DFT results

Within SevenNet-0 (machine-learned potential), RuPdPt6Ge4 (Pm) (remark: without LO-TO splitting) is found to have a maximum zone-center phonon frequency (no LO-TO splitting) of 219 cm⁻¹.
Within HISS, triclinic C18H12N4 (P-1) (at a pressure of 1.5 GPa) (remark: doubtful) is found to have a hole eff. mass (directional harmonic avg.) of 0.633 m_e.
Within PBEsol, orthorhombic zinc zirconate (ZnZrO3) (Pnma) is found to have an elastic Debye temperature θ_D of 540.2 K and a hole eff. mass (directional harmonic avg.) of 0.962 m_e.
Within MACE-MPA-0 (machine-learned potential), tetragonal CsGeO (I4/mmm) (remark: doubtful: it relaxed to a cell whose proportions differ from the given one's by over 8%) is found to have a lowest zone-centre optic mode frequency (negative when imaginary) of -67.27 cm⁻¹.
Ba2Pd2SeS3 (Ima2) was studied in HLE16, where its CBM effective mass equals 0.74 m_e.
Within PBEsol, tetragonal Ir3Ni2 (I4/mmm) is found to have a V/N of 12.7 Å^3/atom.
Within r2SCAN, orthorhombic Ca2V2S3O3 (Fmm2) (remark: not the ground state; doubtful: it relaxed to a cell whose proportions differ from the given one's by over 8%) is found to have a total magnetic moment per atom of 0.20 μB per atom.
Within vdW-DF-cx, monoclinic AgCNS (sheared by +6.75% between the [100] and [010] axes) is found to have a calculated direct band gap of 2.693 eV.
trigonal PdCuIn2Bi4 (P3m1) was studied in PBEsol, where its V/N equals 26.0 Å^3/atom.
As measured, C6H11NO5 (P1) at ambient pressure has a volume of 8.15 Å³/atom (150 K, diffraction). Within HSE06+D3, triclinic C6H11NO5 (P1) (at a pressure of 4 GPa) is found to have a V/N of 7.0 Å^3/atom.
monoclinic NaLiV2Se3S (C2/m) (+3% isotropic strain within the (001) plane) was studied in PBEsol (remark: doubtful: the gap is so narrow that the bands may be inverted), where its hole eff. mass (directional harmonic avg.) equals 1.227 m_e.
Measurements on Pb (Fm-3m) find a volume of 30.32 Å³/atom (diffraction). Within r2SCAN, Pb (Pm-3n) is found to have a V/N of 31.9 Å^3/atom.